## ordered Ge$_{0.625}$Si$_{0.375}$ in P3m1, under biaxial strain of +1% in the (0001) plane
LDA results
lowest zone-centre optic mode frequency (negative when imaginary): 55.77 cm^-1

## rock-salt CaS in Fm$\bar{3}$m
GGA-PBE results
electron effective mass m*: 0.43 m_0

## CoCrGe2 in P21, -3% uniaxial strain along [001]
PET-OMat-S (machine-learned potential) results
mean atomic volume: 13.0 Å³/atom

## Al$_2$Cu in I4/mmm, -2% uniaxial deformation along [100]
GGA-PBEsol results
unit-cell parameter c: 11.27 Å
ρ: 4.597 g/cm3
mean nearest-neighbour distance: 2.605 Å
shortest Al–neighbor distance in the first coordination shell: 2.605 Å
longest Al–neighbour distance in the first coordination sphere: 2.905 Å
average transverse strain: 0.561 %
experiment: unstrained Al2Cu (θ', I4/mmm): a = 4.04, c = 5.8 Å; unstrained Al2Cu (C16, I4/mcm): density = 4.357 g/cm³

## TaAs in P6$_3$/mmc
GGA-PBE results
ρ: 12.10 g/cm3
mean nearest-neighbour distance: 2.636 Å
a-axis length: 3.385 Å
unit-cell parameter c: 7.078 Å
average of the 6 shortest interatomic distances from the As site: 2.636 Å

## Ag3Bi2PSe6 in P-3m1
PET-MAD-S 1.6 (machine-learned potential) results
lowest zone-centre optic mode frequency (negative when imaginary): -189.4 cm^-1

## MgGd$_2$Ge$_2$ in P4/mbm, under biaxial strain of -0.5% in the (100) plane
GGA-PBEsol results
unit-cell parameter c: 4.202 Å
ρ: 7.280 g/cm3
mean nearest-neighbour distance: 2.753 Å
shortest Gd–neighbor distance in the first coordination shell: 2.938 Å
longest Gd–neighbour distance in the first coordination sphere: 3.789 Å
strain component in the direction normal to (100): 0.378 %
experiment: unstrained MgGd2Ge2 (P4/mbm): a = 7.291, c = 4.283 Å (diffraction)

## ordered Sn$_{0.2}$Si$_{0.8}$C in P3m1, +3% uniaxial deformation along [11$\bar{2}$0]
HSE06@PBE results
calculated energy gap: 1.64 eV

## Ga3InO6 in R3
PW91 results
directionally averaged hole effective mass (harmonic mean): 1.549 m_0

## BSb, two-dimensional (2D) nanosheet, under an in-plane biaxial strain of +2%
GGA-PBE results
lowest zone-centre optic mode frequency (negative when imaginary): 91.72 cm^-1

## SrCaNb2O6 in Imm2
r²SCAN results
electronic density of states near the Fermi level (within about 0.2 eV): 0.291 states/eV per atom

## B2 NiAl in Pm$\bar{3}$m, lattice parameters set to NiGa values
MACE-MPA-0 (machine-learned potential) results
remark: without LO-TO splitting
highest phonon wavenumber at q = 0 (without LO–TO splitting): 252 cm^-1

## CuIn in P$\bar{3}$m1
r²SCAN results
remark: doubtful
average electron speed at the Fermi level: 9.901 10⁵ m/s

## PdNi$_3$ in Cmmm, +1% uniaxial deformation along [001]
GGA-PBEsol results
electronic density of states near the Fermi level (within about 0.2 eV): 1.717 states/eV per atom
near-E$_F$ spin polarization: -80.56 %
maximum atom-resolved spin moment: 0.797 μB

## Ge$_2$BiSbTe$_5$ in P1, ordered, space group P1, 67% unlike pairs
GGA-PBE results
energy relative to the Cm ordering: 0.469 meV per atom

## MoTl2B2 in Imm2
LDA results
remark: doubtful: it includes the strain energy of another functional's geometry
enthalpy of formation: 0.65 eV/atom